Simulation summary

We ran PET-OMAD-S+D3(BJ) (machine-learned potential) on the (010) surface of Ca2ZnNAs (P21/m) (5.7 Å film) and found that its surface energy per unit area is 1.44 J m-2.

When trigonal Pd13Al9 (P-3m1, no. 164) is calculated with SOGGA, the mean density of states in a window of roughly ±0.4 eV centred on EF is 0.318 states/eV per atom.

We ran r²SCAN on a (100)-oriented tetragonal Sc4FeRh3 surface (I4/mmm, no. 139) (t_film = 8.9 Å) and found that its net magnetization is 0.20 μ_B/atom.

When neutral antisite Sn on the Se sublattice (Sn_Se) (next to 2 Hf and 1 Sn) in a sheet of HfSn2S3Se3 (27-atom simulation cell) is calculated with r²SCAN (remark: doubtful), the IP is 5.45 eV.

We ran Tersoff (force field) on GaAs (P42/mnm) and found that its cell volume per atom is 23.9 A^3/atom. Measurements on GaAs (F-43m) find a volume of 22.59 Å³/atom (diffraction).

We ran HSE06 on the (110) surface of ScAuZnIn (F-43m) (4.7 Å film) and found that its work function is 4.08 eV.

When monoclinic Pt5Ni3Ge7Si (Pm, no. 6) is calculated with BEEF-vdW, the mean density of states in a window of roughly ±0.4 eV centred on EF is 0.319 states/eV per atom.

We ran PBEsol on cubic CuGa5O8 (F-43m, no. 216) and found that its mean density of states in a window of roughly ±0.4 eV centred on EF is 0.446 states/eV per atom, its spin polarization near the Fermi level is -14.17 % and its maximum spin magnetic moment on a single atom is 0.112 μ_B.